Computed values

DFT (LDA) gives CaMg2Sb2 (P-3m1) a volume of 27 Å³ per atom. Measurements on it find a volume of 28.51 Å³/atom (diffraction).

GW (G₀W₀@PBE) gives rhombohedral CaSrNF (No. 160) (+1% equibiaxial strain in (0001)) a calculated band gap of 2.9 eV.

Stillinger-Weber (force field) predicts that ZnS (P63mc) (started as P63mc (form 1)) has a volume of 20 Å³ per atom. When ZnS (16-layer polytype, P63mc) is measured, the volume is 19.78 Å³/atom (diffraction).

DFT (PBEsol) gives NaLiMn4S8 (F-43m) (-0.5% biaxial strain in the (110) plane) (remark: doubtful) a density of states within about 0.4 eV of the Fermi level of 0.488 states/eV per atom and a spin polarisation near the Fermi level of -85.08 %.

DFT (PBEsol) predicts that rhombohedral Sb3AsS3 (No. 160) has a volume of 28 Å³ per atom.

r2SCAN+SOC gives TaNbN2 (Pmma) a formation energy of -1.3 eV per atom.

r2SCAN+SOC predicts that an ultrathin sheet of HfZrSnSe6 has an ionization energy of 6.0 eV.

DFT (PBEsol) predicts that hexagonal Cu2Cd (No. 194) (uniaxial [11-20] strain of +1%) has a volume of 14 Å³ per atom.

DFT (PBEsol) gives orthorhombic ZrSiO4 (No. 47) (pressurized to 5 GPa) a volume of 10 Å³ per atom. In the lab, ZrSiO4 (I41/amd) at ambient pressure shows a volume of 10.94 Å³/atom (diffraction).

rev-vdW-DF2 predicts that orthorhombic Ge2SSe (No. 26) (biaxially strained by +3% in the (001) plane, cell otherwise fixed) has a mean distance to the nearest neighbour of 2.498 Å, a shortest distance from S to its first shell of neighbours of 2.430 Å and a longest distance from S to its first shell of neighbours of 2.522 Å.

DFT (PBE) gives Li2CuW2O8 (P-1) (-1.5% uniaxial strain along [100]) a hole mass (harmonic mean over directions) of 1.440 m_e, a largest spin moment on one atom of 0.601 μB, an energy relative to the unstrained cell of 1.123 meV/atom and a uniaxial stress, positive in tension of -1.774 GPa. Experiment gives unstrained Li2CuW2O8 (P-1) an ordered moment of 0.65 μB (for Cu, 1.5 K, neutron powder diffraction).

DFT (r2SCAN) gives trigonal InAuSb2 (No. 156) (remark: doubtful) a volume of 32 Å³ per atom.

DFT (PBEsol) gives tetragonal PbTiO3 (No. 99) (under uniaxial strain of +2.4% in the [110] direction, other dimensions fixed) a calculated smallest direct gap of 2.120 eV.

PET-OMat-S (machine-learned potential) predicts that IrCuNiAl3 (P4mm) has a shear modulus (Hill average) of 76.40 GPa, a Young's modulus (Hill average) of 197.7 GPa, an elastic constant C11 of 239.5 GPa, an elastic constant C12 of 119.3 GPa, an elastic constant C13 of 131.9 GPa and an elastic constant C33 of 198.4 GPa.

HSE06@PBE predicts that tetragonal LiC (No. 142) has a calculated band gap of 4.5 eV.

MACE-MPA-0 (machine-learned potential) predicts that trigonal SnZn3O4 (No. 156) has a lowest optical phonon at the zone centre (negative if imaginary) of 33.10 cm⁻¹.

r2SCAN+rVV10 predicts that ScB3N4 (Imm2) has a volume of 10 Å³ per atom.

GW (G₀W₀@PBE) predicts that trigonal BAl2As3 (No. 156) has a calculated smallest direct gap of 1.053 eV.

HSE06@PBE gives rhombohedral AgAu3O2 (No. 166) a calculated smallest direct gap of 1.938 eV.

optB88-vdW predicts that orthorhombic ZrMoP2 (No. 44) (uniaxial [001] strain of +0.5%) has a density of states within about 0.2 eV of the Fermi level of 0.318 states/eV per atom, an energy relative to the unstrained cell of 0.287 meV/atom and a uniaxial stress, positive in tension of 0.875 GPa.

PBE+U gives orthorhombic ScAg2NiF7 (No. 74) a magnetic moment of 0.0 μB per atom.

DFT (PBE) predicts that PtSnMoS6 (P3m1) has a density of states within about 0.2 eV of the Fermi level of 0.170 states/eV per atom.

PBE+D3 predicts that hexagonal AlBN2 (No. 187) (pressurized to 0.5 GPa) (remark: doubtful) has a hole mass (harmonic mean over directions) of 1.926 m_e.

r2SCAN0 predicts that cubic Mg3ZnS4 (No. 221) (biaxially strained by -2.25% in the (001) plane, cell otherwise fixed) (remark: doubtful: the step to a band edge, which was taken from another method's bands, may not hold here) has a calculated smallest direct gap of 2.459 eV.

AM05 predicts that trigonal Cs2PtC2 (No. 164) has a lowest optical phonon at the zone centre (negative if imaginary) of 24.80 cm⁻¹.

SevenNet-l3i5 (machine-learned potential) predicts that trigonal CuGaS2 (No. 156) has a volume of 19 Å³ per atom. Experimentally, CuGaS2 (I-42d) has a volume of 18.75 Å³/atom (diffraction).

LDA+U predicts that an ultrathin sheet of CrMoO6 (under an in-plane biaxial strain of -0.5%) has an electron effective mass of 0.81 electron masses.

HSE06@PBE predicts that orthorhombic BiTeBr (No. 62) has a calculated smallest direct gap of 1.773 eV. In the lab, BiTeBr (P3m1) shows a smallest direct gap of 0.5 eV (295 K, absorption edge).

SevenNet-l3i5 (machine-learned potential) predicts that MoFeB2 (Pmc21) (+1% biaxial strain in the (100) plane) has a volume of 9 Å³ per atom.

revTPSS predicts that triclinic Mg4ZrSnSi2N8 (No. 1) has a calculated band gap of 2.5 eV.

DFT (LDA) predicts that Zr2SnGeO8 (Cmm2) has a calculated smallest direct gap of 2.589 eV.

DFT (PBEsol) predicts that tetragonal Ta2Be (No. 140) has a volume of 14 Å³ per atom.